Computed values

At the HLE17 level, HgIn2Te4 (I-42m) (on the r2SCAN+rVV10 structure) shows a theoretical band gap of 0.86 eV. Measurements on HgIn2Te4 (I-42m) find a band gap of 0.9 eV (defect stannite, single crystal, 300 K, direct, E perpendicular to c, electroreflectance).

According to r2SCAN0, Cd₂EuP₂ (No. 164) has a theoretical band gap of 1.90 eV. In experiments on it, the band gap is 1.23 eV (4 K, infrared transmission edge).

According to optB86b-vdW, barium magnesium tetrafluoride (No. 36) has a theoretical band gap of 7.10 eV. As measured, it has an optical gap of 9.5 eV (absorption onset from transmission and excitation spectra).

According to r2SCAN+D3, elpasolite caesium silver indium chloride has a theoretical band gap of 1.58 eV.

According to G0W0@r2SCAN+U, CdI2-type manganese diiodide (cell and atomic positions from r²SCAN+U+rVV10) has a theoretical band gap of 4.32 eV. In experiments on MnI2 (P-3m1), the band gap is 4.4 eV (film, 1 layer, scanning tunnelling microscopy and spectroscopy).

According to HSE06, KNb3O8 (Cmcm) has a theoretical band gap of 4.20 eV. In experiments on it, the band gap is 3.7 eV (powder).

According to G0W0@r2SCAN, chalcopyrite-type zinc silicon diphosphide (r2SCAN-optimized structure) has a theoretical band gap of 2.14 eV. Experiment gives it a band gap of 2.1 eV (chalcopyrite, earlier experiments on single crystals).

At the HSE06 with spin-orbit coupling level, rhombohedral antimony tritelluride (at the r2SCAN+rVV10 geometry) shows a theoretical band gap of 0.00 eV. In the lab, it shows a band gap of 0.28 eV.

At the PBEsol with ACBN0's U's level, CuRbSe₃Zr (No. 63) (at the r2SCAN+rVV10 geometry) shows a theoretical band gap of 0.51 eV. In the lab, CuRbSe3Zr (Cmcm) shows a band gap of 0.95 eV (diffuse reflectance).

According to G0W0@r2SCAN, plus r2SCAN's shift by spin-orbit coupling, cubic perovskite cesium trichlorostannate (at the r2SCAN+rVV10 geometry) has a theoretical band gap of 1.52 eV. Measurements on it find a band gap of 2.83 eV (cubic perovskite, powder, 300 K, UV-visible diffuse reflectance).

At the HSE06 level, alpha-Cs3Sb2Cl9 (P321) shows a theoretical band gap of 3.05 eV. Experimentally, it has an optical gap of 2.86 eV (single crystal, 295 K, UV-vis absorption edge).

According to r2SCAN0, iron thiophosphate (No. 12) (at the r2SCAN+rVV10 geometry) has a theoretical band gap of 3.81 eV.